r2SCAN meta-GGA gives orthorhombic TlPS<sub>3</sub> (Immm, no. 71) (remark: without LO-TO splitting) a highest-frequency Γ mode without LO–TO splitting of 648 cm⁻¹.

DFT-LDA predicts that tetragonal Mn<sub>2</sub>AlGe (I4mm, no. 107) (uniaxially strained by +2% along [110]) (remark: without LO-TO splitting) has a highest-frequency Γ mode without LO–TO splitting of 441 cm⁻¹.

PET-OMat-S (machine-learned potential) gives tetragonal V<sub>3</sub>Mn (P4/mmm, no. 123) (remark: without LO-TO splitting) a highest-frequency Γ mode without LO–TO splitting of 318 cm⁻¹.

rVV10 gives ZnN6 (P21/c) (+2% biaxial strain in the (001) plane, other dimensions held) (remark: without LO-TO splitting) a highest-frequency Γ mode without LO–TO splitting of 2166 cm⁻¹.

r2SCAN meta-GGA predicts that hexagonal NaO (sodium peroxide) (P6<sub>3</sub>/mmc, no. 194) (remark: without LO-TO splitting) has a highest-frequency Γ mode without LO–TO splitting of 783 cm⁻¹. As measured, NaO (P-62m) has a highest zone-centre phonon of 793 cm⁻¹ (powder, Raman spectroscopy).

DFT (PBEsol) predicts that scheelite-type calcium molybdate (I4<sub>1</sub>/a, no. 88) (+2% isotropic strain within the (001) plane) (remark: without LO-TO splitting) has a highest-frequency Γ mode without LO–TO splitting of 872 cm⁻¹. Experimentally, unstrained CaMoO4 (I41/a) has a highest zone-centre phonon of 879 cm⁻¹ (spontaneous Raman).

r2SCAN meta-GGA gives Sc3In2N5 (C2/m) (remark: without LO-TO splitting) a highest-frequency Γ mode without LO–TO splitting of 594 cm⁻¹.

r2SCAN meta-GGA predicts that tetragonal HfRh<sub>2</sub>Cu (P4/mmm, no. 123) (remark: without LO-TO splitting) has a highest-frequency Γ mode without LO–TO splitting of 215 cm⁻¹.